DFT results

Task: estimate the r2SCAN+rVV10 result for 2H-WS₂ (+1.5% biaxial strain in the (0001) plane).
Answer: directionally averaged hole effective mass (harmonic mean) 0.606 m_0, strain energy per atom 7.691 meV atom⁻¹ and average in-plane stress (tensile positive) 4.431 GPa
In the lab, WS2 (single layer, P63/mmc) shows a hole mass of 0.4 m_e (monolayer, film, 110 K, ARPES).

Task: estimate the PBE+D3(BJ) result for HgZnSeTe [R3m].
Answer: formation energy per atom -0.37 eV/atom

Task: estimate the PBEsol result for CuAlTe₂ [P3m1] (-3% biaxial strain in the (0001) plane).
Answer: a-axis lattice constant 4.107 Å, c 7.093 Å, mass density 5.541 g/cc, nearest-neighbor distance averaged over all atoms 2.521 Å, shortest Al–X distance (X in the first shell) 2.549 Å and maximum distance from Al to its first-shell neighbors 2.679 Å
When unstrained CuAlTe2 (chalcopyrite, I-42d) is measured, the density is 5.5 g/cm³.

Task: estimate the r2SCAN result for VWSi₄ [Cmmm] (-0.5% uniaxial strain along [100]).
Answer: electronic DOS in a window of about ±0.2 eV centered on the Fermi energy 0.303 states/eV per atom, strain energy per atom 0.470 meV atom⁻¹ and σ (uniaxial, tension positive) -2.250 GPa

Task: estimate the PBE result for cubic SrSnO3 [Pm-3m].
Answer: electron effective mass 0.18 m_0

Q: What does PBE give for 2H-AlP (+1% uniaxial strain along [11-20])?
A: The strain energy per atom is 0.775 meV atom⁻¹ and the σ (uniaxial, tension positive) is 1.219 GPa.

Task: estimate the PET-OMat-S (machine-learned potential) result for SbAlNAs [P3m1].
Answer: atomic volume 20.9 A^3/atom

Task: estimate the PBE result for Mg₅Zn₂O₇ [I4/mmm].
Answer: formation energy per atom -2.32 eV/atom